Task: estimate the PET-MAD-S 1.6 (machine-learned potential) result for cubic perovskite potassium germanium triiodide.
Answer: isotropic aggregate VP 2.887 km s⁻¹, polycrystalline transverse sound velocity 1.659 km s⁻¹ and Debye temperature from elastic constants 159.1 K

Q: What does PET-OMat-S (machine-learned potential) give for an atomically thin sheet of ZrSSe (in-plane εxx = εyy = +1%) (remark: without LO-TO splitting)?
A: The highest-frequency Γ mode without LO–TO splitting is 305 cm^-1.

When LiInSe2 (Pna21) is measured, the Debye temperature is 265 K (calorimetric, adiabatic microcalorimetry from 2 K).
Task: estimate the GGA-PBEsol result for chalcopyrite LISe.
Answer: elastic stiffness constant C33 48.73 GPa, elastic stiffness constant C44 17.81 GPa, Poisson's ratio (Hill) 0.324, isotropic aggregate VP 3.298 km s⁻¹, polycrystalline transverse sound velocity 1.683 km s⁻¹ and Debye temperature from elastic constants 189.0 K

Task: estimate the GGA-PBE result for Zr2HfTaGe4 (Pmmm) (+1% biaxial strain in the (010) plane).
Answer: maximum first-shell Zr–neighbour separation r_max 2.773 Å and out-of-plane strain ε⊥ for the (010) orientation -0.815 %

Q: What does PET-OMat-S (machine-learned potential) give for Mn2OS (No. 115) (remark: without LO-TO splitting)?
A: The highest-frequency Γ mode without LO–TO splitting is 366 cm^-1.

Q: What does GGA-PBE give for CuBiH4 (Cmmm)?
A: The atomic volume is 12 A^3/atom.

Task: estimate the GGA-PBEsol result for a sheet of WTe2 (+4% uniaxial strain in its plane, at right angles to a shortest lattice vector, other dimensions held).
Answer: D(E) averaged from about 0.2 eV below to about 0.2 eV above EF 0.201 states/eV per atom

Task: estimate the PBE+U result for Gd3CuSi2 (No. 62).
Answer: ΔEf -0.6 eV atom⁻¹